- Al3B2As5 [I-4m2, No. 119], neutral point defect v_Al (site 1 of 2), supercell of 50 atoms: HISS (remark: doubtful) calculated maximum gap around the Fermi energy 0.403 eV
- GaAlS2Se [Cm], neutral S vacancy (2-fold site), 30-atom cell: HSE calculated maximum gap around the Fermi energy 2.743 eV, calculated E_LUMO − E_HOMO 2.743 eV
- NiO (nickelous oxide) [R-3m, No. 166], point defect Ca_Ni, 1 out of 14: DD-RSH-CAM calculated maximum gap around the Fermi energy 4.617 eV, calculated E_LUMO − E_HOMO 4.617 eV, net spin magnetisation per cell 2 μB, largest local spin magnetic moment μ_spin 1.764 μB; vs measured: undoped NiO (R-3m): band gap 4.0 eV (powder, O K-edge x-ray emission and absorption)
- Ca2ScBiO6 [P2_1/c, No. 14], point defect As_Bi, 1 out of 4: LDA calculated maximum gap around the Fermi energy 1.895 eV, calculated E_LUMO − E_HOMO 1.895 eV
- HfPt3S8 [C2/m, No. 12], point defect Bi_Pt (site 2 of 2), 1 out of 9: HSE06+D3(BJ) (remark: doubtful: a hybrid seldom loses a moment, so this one has probably kept a false state from its start) calculated maximum gap around the Fermi energy 0.697 eV, calculated E_LUMO − E_HOMO 0.000 eV, net spin magnetisation per cell 0.000 μB, largest local spin magnetic moment μ_spin 0.000 μB
- K2SiP2 [Ibam, No. 72], point defect Al_Si, 1 out of 6: GGA-PBEsol calculated maximum gap around the Fermi energy 1.230 eV, calculated E_LUMO − E_HOMO 0.000 eV
- Zn8S4Se3Te [P3m1, No. 156], point defect Sb_S (site 3 of 4), 1 out of 12: r2SCAN50 (remark: doubtful: the run may have ended in a false, metastable or unconverged electronic or spin state) calculated maximum gap around the Fermi energy 1.554 eV, calculated E_LUMO − E_HOMO 0.000 eV, net spin magnetisation per cell 0.000 μB, largest local spin magnetic moment μ_spin 0.134 μB
- Bi2Se3O10 [C2/c], Pb substituting for Bi, 1 in 4: r²SCAN calculated maximum gap around the Fermi energy 3.556 eV, calculated E_LUMO − E_HOMO 0.452 eV
- Sc4InAlN6 [P3m1, No. 156], point defect P_N (site 1 of 6), 1 out of 24: HISS calculated maximum gap around the Fermi energy 1.605 eV, calculated E_LUMO − E_HOMO 1.605 eV
- Li2CaHfF8 [I-4, No. 82]: CAM-B3LYP calculated maximum gap around the Fermi energy 12.77 eV, calculated E_LUMO − E_HOMO 12.77 eV
- Mg3ZnSn2O8 [Imm2, No. 44], neutral point defect v_Sn, supercell of 28 atoms: HSE (remark: doubtful: the run may have ended in a false, metastable or unconverged electronic or spin state) calculated maximum gap around the Fermi energy 1.591 eV, calculated E_LUMO − E_HOMO 0.000 eV
- SrAlNbO5 [C2/c, No. 15], point defect Ti_Nb, 1 out of 4: DD-RSH-CAM calculated maximum gap around the Fermi energy 3.971 eV, calculated E_LUMO − E_HOMO 1.326 eV, net spin magnetisation per cell 1 μB, largest local spin magnetic moment μ_spin 0.285 μB
- Ga6NP5 [P3m1]: HSE calculated maximum gap around the Fermi energy 0.391 eV, calculated E_LUMO − E_HOMO 0.391 eV
- GeSi2 [Pmna, No. 53]: SOGGA (remark: doubtful: the k-points may have missed a band edge, or a crossing of bands) calculated maximum gap around the Fermi energy 0.253 eV, calculated E_LUMO − E_HOMO 0.253 eV
- CsTe4 [P2_1/c, No. 14], neutral point defect Te_i, supercell of 40 atoms: HSE calculated maximum gap around the Fermi energy 0.989 eV, calculated E_LUMO − E_HOMO 0.989 eV
- Hg4SSe3 [Pmn2_1, No. 31], point defect P_Se (site 2 of 2), 1 out of 12: M08-SO (remark: doubtful: the k-mesh, or the interpolation on it, may be too coarse) calculated maximum gap around the Fermi energy 1.659 eV, calculated E_LUMO − E_HOMO 1.659 eV
- TaGaOCl4, point defect Br_Cl in a sheet, 1 out of 16: HISS calculated maximum gap around the Fermi energy 3.291 eV, calculated E_LUMO − E_HOMO 3.291 eV
- KAsSe2 [Cc, No. 9], point defect I_Se (site 2 of 4), 1 out of 16: HSE (remark: doubtful) calculated maximum gap around the Fermi energy 0.985 eV
- Cu2CdSiS2Te2 [C2, No. 5], point defect Bi_Te, 1 out of 8: HSE calculated maximum gap around the Fermi energy 0.933 eV, calculated E_LUMO − E_HOMO 0.000 eV
- H6CdI2C2N2O2 [P-1, No. 2]: RS-DDH calculated maximum gap around the Fermi energy 5.031 eV, calculated E_LUMO − E_HOMO 5.031 eV
- In3Ga2Al2As7 [P1], neutral In-on-Ga antisite (site 2 of 2), 28-atom cell: HSE calculated maximum gap around the Fermi energy 1.237 eV, calculated E_LUMO − E_HOMO 1.237 eV
- double perovskite Ba2MgUO6, neutral point defect H_i, supercell of 40 atoms: DD-RSH-CAM (remark: doubtful) calculated maximum gap around the Fermi energy 4.201 eV
- MgCd2ZnS4 [I-4]: HSE calculated maximum gap around the Fermi energy 2.923 eV, calculated E_LUMO − E_HOMO 2.923 eV
- UPb2TeO8 [P2_1/c, No. 14], neutral point defect v_Pb, supercell of 24 atoms: N12 calculated maximum gap around the Fermi energy 0.757 eV, calculated E_LUMO − E_HOMO 0.757 eV
- La2Cd2PSbO2 [P4mm], F substituting for O, 1 in 8: r²SCAN calculated maximum gap around the Fermi energy 0.907 eV, calculated E_LUMO − E_HOMO 0.000 eV
- monoclinic indium orthotantalate: DD-PBE0 calculated maximum gap around the Fermi energy 5.832 eV, calculated E_LUMO − E_HOMO 5.832 eV
- Y3CuO6 [P-1, No. 2], point defect Lu_Y (6-fold site), 1 out of 9: HSE calculated maximum gap around the Fermi energy 2.851 eV, calculated E_LUMO − E_HOMO 2.262 eV
- rhombohedral barium metatitanate [R3m, No. 160]: HSE calculated maximum gap around the Fermi energy 4.113 eV, calculated E_LUMO − E_HOMO 4.113 eV; vs measured: BaTiO3 (tetragonal, P4mm): band gap 3.2 eV (approximate)
- CsKCdSn [Amm2, No. 38], neutral point defect K_Cs, supercell of 32 atoms: HISS calculated maximum gap around the Fermi energy 0.480 eV, calculated E_LUMO − E_HOMO 0.480 eV
- Mg3Y2Si3N8 [Pm, No. 6], neutral point defect v_N (site 1 of 6), supercell of 32 atoms: HSE (remark: doubtful) calculated maximum gap around the Fermi energy 0.838 eV
- Ti4Pt4Ge3Si [Cm, No. 8]: r2SCAN+D3(BJ)-ATM calculated maximum gap around the Fermi energy 1.095 eV, calculated E_LUMO − E_HOMO 1.095 eV
- stannite copper zinc tin selenide, point defect Si_Cu, with 25% silicon: r²SCAN calculated maximum gap around the Fermi energy 0.586 eV, calculated E_LUMO − E_HOMO 0.000 eV; vs measured: undoped Cu2ZnSnSe4 (I-4): band gap 1.0 eV (direct)